First-principles data

Calculations on Cs3YBr6 (Fm-3m) (at 3 GPa) with DFT (PBEsol) yield an average volume per atom of 38.8 Å^3/atom. Calculations on PbTaCSn (Pmm2, No. 25) with PW91 (remark: doubtful: it includes the strain energy of another functional's geometry) yield an enthalpy of formation of 0.55 eV per atom. With PBE+D3(BJ), we obtain for NbWTi2Se8 (P3m1, No. 156) (at 6 GPa) a lattice parameter a of 3.322 Å, a c-axis lattice parameter of 23.79 Å, a theoretical density of 7.335 g/cm³ and a mean nearest-neighbour distance of 2.528 Å. Calculations on Ge3Hf3N8 (P-6, No. 174) (biaxial ε∥ = -3%, (0001) plane) with DFT (PBEsol) yield a CBM effective mass of 0.31 m0. Calculations on GaB5N4P2 (Amm2, No. 38) with DFT-LDA yield a mean density of states in a window of roughly ±0.4 eV centred on EF of 0.155 states/eV per atom. Calculations on demicheleite-(Br) (BiSBr) with PBE+D3(BJ) yield a lattice parameter a of 8.153 Å, a b lattice parameter of 4.054 Å, a c-axis lattice parameter of 9.730 Å, a theoretical density of 6.629 g/cm³, a mean nearest-neighbour distance of 2.769 Å and a shortest S–X distance (X in the first shell) of 2.630 Å. Experimentally, it has a = 8.155, b = 4.064, c = 9.86 Å (powder X-ray diffraction, on the paper's own axes) and a density of 6.83 g/cm³ (298 K, X-ray). Calculations on cubic BaTiO3 (biaxial ε∥ = -1%, (111) plane) with DFT (PBE) yield a computed electronic band gap of 1.74 eV. When unstrained BaTiO3 (Pm-3m) is measured, the band gap is 3.41 eV (thermal gap from high-temperature equilibrium conductivity (above 600 C), conductivity minimum vs PO2). With DFT (PBE), we obtain for La-123 (Ba2LaCu3O7) (-3% uniaxial strain parallel to [001]) a lattice parameter a of 3.950 Å, a b lattice parameter of 4.003 Å, a c-axis lattice parameter of 11.57 Å, a theoretical density of 6.504 g/cm³, a mean nearest-neighbour distance of 2.133 Å and a shortest Cu–X distance (X in the first shell) of 1.857 Å. In the lab, Ba2LaCu3O7 (La-123 structure, Pmmm) shows a = 3.923, c = 11.782 Å (X-ray diffraction, on the paper's own axes). With PET-OMAD-S (machine-learned potential), we obtain for Ti2CuAl (P4/mmm, No. 123) (remark: without LO-TO splitting) a highest-frequency Γ mode without LO–TO splitting of 306 cm-1. With PBE+U, we obtain for Rb2CrSn3O9 (P6_3/mmc, No. 194) a lattice parameter a of 7.234 Å and a c-axis lattice parameter of 10.28 Å. With DFT (PBE), we obtain for CSi2 (P-3m1) (+1.5% uniaxial strain along [11-20], other dimensions held) a mean density of states in a window of roughly ±0.2 eV centred on EF of 0.207 states/eV per atom. With DFT (PBE), we obtain for monoclinic ZnWO4 ([100]–[010] shear strain: +4.5%) a computed min. direct gap of 2.918 eV. With DFT (PBEsol), we obtain for Ga3Al3N5P (Cm) (+3% biaxial strain in the (001) plane) a mean density of states in a window of roughly ±0.4 eV centred on EF of 0.015 states/eV per atom, a strain energy Es of 18.56 meV per atom and a ⟨σ∥⟩ (tension positive) of 7.917 GPa. Calculations on B2 TiPd (Pm-3m, No. 221) with AM05 yield an enthalpy of formation of -0.46 eV per atom. With DFT-LDA, we obtain for a free-standing 2D crystal of ordered GaSe0.5S0.5 a lattice parameter a of 3.616 Å, a mean nearest-neighbour distance of 2.369 Å, a geometric thickness (center to center of the outermost atoms) of 4.644 Å, a shortest Ga–X distance (X in the first shell) of 2.332 Å and a maximum first-shell bond length around gallium of 2.410 Å. With r2SCAN meta-GGA, we obtain for TiSiC2 (P3m1, No. 156) an enthalpy of formation of -0.26 eV per atom. With DFT-LDA, we obtain for B2 RuAl a mean density of states in a window of roughly ±0.2 eV centred on EF of 0.757 states/eV per atom, a mean Fermi speed of 5.803 10⁵ m/s, a G_VRH of 118.0 GPa, a Young's modulus (Voigt–Reuss–Hill average) of 302.8 GPa, an elastic constant C11 of 353.8 GPa and an elastic constant C12 of 171.3 GPa. In the lab, it shows a shear modulus of 106 GPa (polycrystal, experimental column of Table 8) and a Young's modulus of 267 GPa. Calculations on hexagonal GaN with r2SCAN meta-GGA yield an average volume per atom of 11.7 Å^3/atom. As measured, it has a volume of 11.52 Å³/atom (diffraction). Calculations on FeIrNi2 (Pmm2, No. 25) (+1% uniaxial strain parallel to [010]) with DFT (PBE) yield a mean density of states in a window of roughly ±0.2 eV centred on EF of 1.193 states/eV per atom, a spin polarisation near the Fermi level of -2.16 %, a largest on-site spin moment of 2.862 μ_B, a strain energy Es of 0.728 meV per atom and a longitudinal stress in uniaxial tension (+) or compression (−) of 1.882 GPa. With MS2, we obtain for AlTiO3 (P3m1, No. 156) (remark: doubtful: it includes the strain energy of another functional's geometry) an enthalpy of formation of -2.97 eV per atom. With DFT (PBEsol), we obtain for InGa3Al4N8 (Cm, No. 8) ([001] axis strained by +1.5%, remaining dimensions unchanged) a CBM effective mass of 0.22 m0. Calculations on MgZnSe2 (P3m1) with HSE06@PBE yield a computed electronic band gap of 2.69 eV. Calculations on 1T-PtTe2 with PBE+D3(BJ) yield an average volume per atom of 24.2 Å^3/atom. As measured, it has a volume of 24.43 Å³/atom (diffraction). Calculations on InGaSeTe (P-6m2, No. 187) (at 1 GPa) with PBE+D3 yield a computed electronic band gap of 0.00 eV. With r2SCAN meta-GGA, we obtain for CsAu3Se2 (P-3m1, No. 164) (biaxial ε∥ = -0.75%, (10-10) plane) a computed electronic band gap of 2.19 eV. Calculations on ordered TiSi0.5Ge0.5 (Pmmm, No. 47) ([010]–[001] shear strain: +1.5%) with DFT (PBEsol) yield a mean nearest-neighbour distance of 2.616 Å, a shortest Ti–X distance (X in the first shell) of 2.616 Å and a maximum first-shell bond length around titanium of 2.897 Å. With optB88-vdW, we obtain for ordered Ge0.25Si0.75C (R3m, No. 160) (remark: doubtful: it relaxed to a cell whose proportions differ from the given one's by over 8%) a mean density of states in a window of roughly ±0.2 eV centred on EF of 0.146 states/eV per atom. Calculations on CuAsPCl (P3m1, No. 156) with DFT-LDA yield a G_VRH of 19.15 GPa, a Young's modulus (Voigt–Reuss–Hill average) of 51.21 GPa, an elastic constant C11 of 105.5 GPa, an elastic constant C12 of 39.75 GPa and an elastic constant C13 of 35.80 GPa. Calculations on a free-standing 2D crystal of SnO with DFT (PBE) yield a VBM depth below vacuum of 5.39 eV. With LAK, we obtain for PbZrO3 (Amm2, No. 38) a CBM effective mass of 0.37 m0. With DFT (PBEsol), we obtain for wurtzite GaAs (-2.4% uniaxial strain parallel to [1-100]) (remark: without LO-TO splitting) a highest-frequency Γ mode without LO–TO splitting of 274 cm-1. In experiments on GaAs (P63mc), the highest zone-centre phonon is 267 cm⁻¹ (nanostructure, Raman scattering at room temperature). Calculations on ZnGeN2 (R3m, No. 160) with PET-OMat-S+D3(BJ) (machine-learned potential) yield a wavenumber of the lowest-lying optical phonon at the Brillouin zone centre (negative if imaginary) of 120.5 cm-1.